{"formula": "Ti3ZrHf2N6", "sg": "C2/m", "case": "[100] axis strained uniaxially by -1.6%", "xc": "r2SCAN meta-GGA", "remark": "without LO-TO splitting", "maximum zone-center phonon frequency (no LO-TO splitting) [cm⁻¹]": 555}
{"formula": "SrZrSi2O7", "sg": "Cmcm", "xc": "SevenNet-l3i5+D3(BJ) (machine-learned potential)", "bulk modulus B [GPa]": 96}
{"formula": "SrAg2InGe", "sg": "Imm2", "xc": "r2SCAN meta-GGA", "min. optical phonon freq. at Γ (imag. as negative) [cm⁻¹]": 60.04}
{"formula": "Föppl-structure LiO", "case": "+1% isotropic strain within the (11-20) plane", "xc": "r2SCAN meta-GGA", "out-of-plane strain ε⊥ for the (11-20) orientation [%]": -0.397}
{"formula": "Cd6Se3Te2S", "sg": "P31m", "xc": "WC", "remark": "doubtful: it includes the strain energy of another functional's geometry", "enthalpy of mixing ΔH_mix from the P3m1 end members Cd2SeTe and Cd2SeS [meV/atom]": -4.147}
{"formula": "L12 SnPd3", "xc": "vdW-DF3-opt1", "min. optical phonon freq. at Γ (imag. as negative) [cm⁻¹]": 112.6}
{"formula": "Cd2MgS3", "sg": "I-4m2", "case": "[001] axis strained uniaxially by +0.5%", "xc": "GGA-PBEsol", "energy difference ΔE with respect to the unstrained lattice [meV/atom]": 0.033, "axial stress under uniaxial loading (tensile positive) [GPa]": 0.134}
{"formula": "NaCaAs", "sg": "F-43m", "xc": "MS0", "atomic volume [Å³/atom]": 28}
{"formula": "AlAgPdHf", "sg": "F-43m", "xc": "MS-PBEl", "atomic volume [Å³/atom]": 17}
{"formula": "ZnBeS2", "sg": "I-42d", "xc": "HSE06 hybrid DFT", "formation energy from the elements [eV/atom]": -1.0}
{"formula": "ordered MgIn0.5Ga1.5O4", "sg": "R-3m", "xc": "GGA-PBEsol", "bulk modulus B [GPa]": 163}
{"formula": "Hg2LiBSe4", "sg": "I-4", "case": "+3% isotropic strain within the (001) plane", "xc": "r2SCAN meta-GGA", "remark": "without LO-TO splitting", "maximum zone-center phonon frequency (no LO-TO splitting) [cm⁻¹]": 539}
{"formula": "Al2PtNb", "sg": "P4/mmm", "case": "[001] axis strained uniaxially by -0.75%", "xc": "GGA-PBEsol", "min. optical phonon freq. at Γ (imag. as negative) [cm⁻¹]": 90.43}
{"formula": "In3Ru", "sg": "P42/mnm", "case": "-1% isotropic strain within the (110) plane", "experiment": "unstrained In3Ru (P42/mnm): a = 7.003, c = 7.247 Å (diffraction)", "xc": "r2SCAN meta-GGA", "a-axis length [Å]": 7.011, "lattice constant c [Å]": 7.226, "crystallographic density Dx [g/cc]": 8.332, "⟨dNN⟩ [Å]": 2.660, "min. Ru–1NN distance [Å]": 2.633, "longest Ru–neighbour distance in the first coordination sphere [Å]": 3.110}
{"formula": "TaScN2O", "sg": "Ima2", "xc": "GGA-PBEsol", "min. optical phonon freq. at Γ (imag. as negative) [cm⁻¹]": 46.06}
{"formula": "PbBaSO6", "sg": "P312", "xc": "DFT-LDA", "elastic modulus C13 [GPa]": 58.65, "elastic modulus C33 [GPa]": 119.5, "elastic modulus C44 [GPa]": 37.92, "Poisson's ratio (Voigt–Reuss–Hill average)": 0.339, "polycrystalline longitudinal elastic wave velocity vl [km/s]": 4.994, "speed of sound (shear waves, polycrystal) [km/s]": 2.462}
{"formula": "SnPd4", "sg": "Cmmm", "xc": "DFT-LDA", "density of states within about 0.2 eV of the Fermi energy [states/eV per atom]": 0.524}
{"formula": "CdGeP2 chalcopyrite", "case": "-1% isotropic strain within the (001) plane", "xc": "SCAN+rVV10", "energy difference ΔE with respect to the unstrained lattice [meV/atom]": 1.623, "average in-plane normal stress (+ tensile, − compressive) [GPa]": -1.147}
{"formula": "Ga7N3As4", "sg": "R3", "xc": "r2SCAN meta-GGA", "formation energy from the elements [eV/atom]": -0.3}
{"formula": "Sc6Y2C", "sg": "Fm-3m", "xc": "SevenNet-0 (machine-learned potential)", "polycrystalline longitudinal elastic wave velocity vl [km/s]": 4.475, "speed of sound (shear waves, polycrystal) [km/s]": 1.835, "Debye temperature derived from elastic moduli [K]": 212.7}
{"formula": "Nb3Mo", "sg": "Fm-3m", "xc": "r²SCAN+SOC", "atomic volume [Å³/atom]": 17}
{"formula": "WScF6", "sg": "Fm-3m", "xc": "HSE06 hybrid DFT", "remark": "doubtful: the result may have an error that comes from the set-up or the analysis; without LO-TO splitting", "maximum zone-center phonon frequency (no LO-TO splitting) [cm⁻¹]": 504}
{"formula": "In5Li", "sg": "P4/mmm", "xc": "GGA-PBEsol", "density of states within about 0.2 eV of the Fermi energy [states/eV per atom]": 0.456}
{"formula": "BiInS2", "sg": "R3m", "xc": "DFT-LDA", "remark": "doubtful", "electron band mass [m_e]": 0.24}
{"formula": "ordered Na0.5Li0.5AuPbTe2", "sg": "P2", "xc": "SCAN", "remark": "doubtful: it includes the strain energy of another functional's geometry", "formation energy from the elements [eV/atom]": -0.5}
{"formula": "AlCu", "sg": "Pnma", "xc": "GGA-PBEsol", "min. optical phonon freq. at Γ (imag. as negative) [cm⁻¹]": 52.22}
{"formula": "rock salt ZrC", "experiment": "volume 12.98 Å³/atom (298 K, diffraction)", "xc": "DFT-LDA", "atomic volume [Å³/atom]": 12}
{"formula": "Cu3Au-type NiPt3", "case": "[110], [001] shear strain component = +6.75%", "xc": "optB88-vdW", "remark": "doubtful", "energy difference ΔE with respect to the unstrained lattice [meV/atom]": 19.69}
{"formula": "Al3ZnLa2", "sg": "R-3m", "xc": "DFT-LDA", "remark": "without LO-TO splitting", "maximum zone-center phonon frequency (no LO-TO splitting) [cm⁻¹]": 322}
{"formula": "TaHfS3Se", "sg": "P3m1", "case": "on the lattice of VHfS3Se", "xc": "HSE06 hybrid DFT", "calculated energy band gap [eV]": 0.0}
{"formula": "AlLi2F5", "sg": "P4/mmm", "xc": "MS0", "calculated energy band gap [eV]": 6.7}
{"formula": "Zr5Hg", "sg": "P4/mmm", "xc": "MACE-MPA-0 (machine-learned potential)", "GH [GPa]": 27.26, "modulus of elasticity (Hill average) [GPa]": 74.46, "elastic modulus C11 [GPa]": 139.8, "elastic modulus C12 [GPa]": 50.92, "elastic modulus C13 [GPa]": 86.00, "elastic modulus C33 [GPa]": 105.8}